Calculations on chalcopyrite CdSnAs<sub>2</sub> (I-42d, no. 122) with MS2 yield a cell length a of 6.132 Å and a lattice constant c of 12.058 Å. When it is measured, a = 6.093, c = 11.936 Å (chalcopyrite, 300 K).
With HSEsol, we obtain for α-NbO2 (I41/a) a cell length a of 13.620 Å and a lattice constant c of 5.905 Å. Experiment gives it a = 13.7, c = 5.99 Å (powder neutron diffraction).
With r2SCANh, we obtain for Heusler Ru<sub>2</sub>MnSi a cell length a of 5.878 Å. In the lab, it shows a = 5.887 Å (powder).
With rVV10, we obtain for Ba3Tb2P4S16 (Pbcn) a cell length a of 19.236 Å, a unit cell dimension b of 10.314 Å and a lattice constant c of 12.717 Å. Measurements on it find a = 19.113, b = 10.261, c = 12.616 Å (293 K, diffraction, on the paper's own axes).
Calculations on rhombohedral LaAlO<sub>3</sub> (R-3c, no. 167) with BEEF-vdW yield a cell length a of 5.424 Å and a lattice constant c of 13.234 Å. Experiment gives it a = 3.793 Å (perovskite, pseudocubic perovskite cell).
With RPBE, we obtain for trigonal Se (P3221) (remark: it relaxed far from the starting structure) a cell length a of 6.129 Å and a lattice constant c of 5.004 Å. Experimentally, Se (P3221) has a = 4.364, c = 4.959 Å (trigonal (A8)).
With PBE, we obtain for orthorhombic Cs<sub>3</sub>Cu<sub>2</sub>I<sub>5</sub> (Pnma, no. 62) a cell length a of 10.477 Å, a unit cell dimension b of 11.864 Å and a lattice constant c of 14.738 Å. Experiment gives it a = 10.174, b = 11.653, c = 14.362 Å (diffraction, on the paper's own axes).
With PBE, we obtain for orthorhombic Ni<sub>3</sub>(BO<sub>3</sub>)<sub>2</sub> (Pnnm, no. 58) a cell length a of 4.471 Å, a unit cell dimension b of 5.473 Å and a lattice constant c of 8.356 Å. As measured, Ni3(BO3)2 (Pnnm) has a = 4.459, b = 5.396, c = 8.297 Å (diffraction, on the paper's own axes).
Calculations on rhombohedral LiBaB<sub>9</sub>O<sub>15</sub> (R-3c, no. 167) with AM05 yield a cell length a of 11.074 Å and a lattice constant c of 17.218 Å. In experiments on it, a = 10.982, c = 17.067 Å (diffraction).
Calculations on cubic YbAl<sub>2</sub> (Fd-3m, no. 227) with HSEsol yield a cell length a of 7.901 Å. Experiment gives it a = 7.877 Å (Cu2Mg type).
Calculations on monoclinic KB<sub>3</sub>O<sub>5</sub> (P2<sub>1</sub>/c, no. 14) with HSEsol yield a cell length a of 9.280 Å, a unit cell dimension b of 6.626 Å, a lattice constant c of 21.020 Å and a ∠(a, c) of 94.18 deg.
Calculations on orthorhombic CrOCl (Pmmn, no. 59) with vdW-DF2 yield a cell length a of 3.269 Å, a unit cell dimension b of 3.935 Å and a lattice constant c of 7.928 Å. In the lab, it shows a = 3.179 Å (on the paper's own axes).